| compound | space group | system | functional | remark | result | measured |
|---|---|---|---|---|---|---|
| O12 Rh2 Y5 | C2/m, monoclinic | at 8 GPa | DFT (PBEsol) | doubtful: the smearing may have much effect on the result | largest local magnetic moment (spin contribution) 0.558 Bohr magnetons | - |
| Cd1 Cu2 Ge1 Te4 | Ama2, orthorhombic | - | MACE-MPA-0 (machine-learned potential) | - | aggregate shear-wave velocity V_S 1.408 km/s; Debye temperature (elastic) 151.8 K | - |
| Mo1 Nb1 S4 | Pmma, orthorhombic | - | r2SCAN+D3(BJ) | - | formation energy -1.16 eV atom⁻¹ | - |
| C6H14Cl4CoP2 | P21/c, monoclinic | - | r2SCAN+D3(BJ) | - | largest local magnetic moment (spin contribution) 2.534 Bohr magnetons | - |
| TaNO | C2/m | +1.6% biaxial strain in the (100) plane | HSE06 hybrid DFT | - | computed lowest direct bandgap 3.504 eV; strain energy E_s 7.877 meV atom⁻¹; mean in-plane stress σ_∥ (positive = tensile) 6.056 GPa | unstrained TaNO (C2/m): smallest direct gap = 2.59 eV (powder, optical) |
| ZrVS2Se2 | P-6m2 | - | r2SCAN+rVV10 | - | density of states within about 0.2 eV of the Fermi energy 0.203 states/eV per atom; spin polarization P close to the Fermi level 60.05 %; largest local magnetic moment (spin contribution) 1.335 Bohr magnetons | - |
| Li1 Mg1 P1 | P4/nmm, tetragonal | - | HSE12 | - | c33 122.0 GPa; c44 62.16 GPa; VRH Poisson's ratio 0.184; isotropic aggregate V_P 7.713 km/s; aggregate shear-wave velocity V_S 4.798 km/s; Debye temperature (elastic) 628.3 K | - |
| C6H10ClNPbS2 | P-1, triclinic | - | r2SCAN+D3(BJ) | doubtful | hole effective mass (harmonic mean over directions) 2.434 m₀ | - |
| Hf3 N6 V1 Zr2 | P3m1, trigonal | +2% (0001) biaxial strain, out-of-plane dimension fixed | MACE-MPA-0 (machine-learned potential) | - | strain energy E_s 16.03 meV atom⁻¹; mean in-plane stress σ_∥ (positive = tensile) 10.97 GPa | - |
| Ba2 Cu1 O3 | Immm, orthorhombic | -1.2% [010] uniaxial strain | r2SCAN meta-GGA | - | density of states within about 0.2 eV of the Fermi energy 0.116 states/eV per atom; strain energy E_s 1.052 meV atom⁻¹; longitudinal stress in uniaxial tension (+) or compression (−) -1.493 GPa | - |
| rhombohedral Lu6MoO12 | R-3, rhombohedral | - | HSE12 | - | computed lowest direct bandgap 4.144 eV | - |
| Au1 H3 Na4 | Fmmm, orthorhombic | - | SevenNet-0 (machine-learned potential) | - | cell volume per atom 18.0 Å3/atom | - |
| Mn1 Pt1 Sn1 | F-43m, cubic | in the unit cell of UPtSn | MACE-MPA-0 (machine-learned potential) | - | G_VRH 26.66 GPa; Hill-averaged Young's modulus 63.64 GPa; c11 62.02 GPa; c12 20.91 GPa; c44 31.73 GPa; VRH Poisson's ratio 0.194 | - |
| CrFe2Al | F-43m | - | r2SCAN+SOC | - | net magnetic moment μ 1.88 μB per atom | CrFe2Al (L2_1, Fm-3m): saturation moment per atom = 0.417 μB |
| Al6 Ir1 Ni3 Pt2 | Amm2, orthorhombic | - | r2SCAN meta-GGA | - | formation energy -0.84 eV atom⁻¹ | - |
| ordered SrZr0.5Ti0.5O3 | P21/c, monoclinic | - | r2SCAN meta-GGA | - | formation energy -3.56 eV atom⁻¹ | - |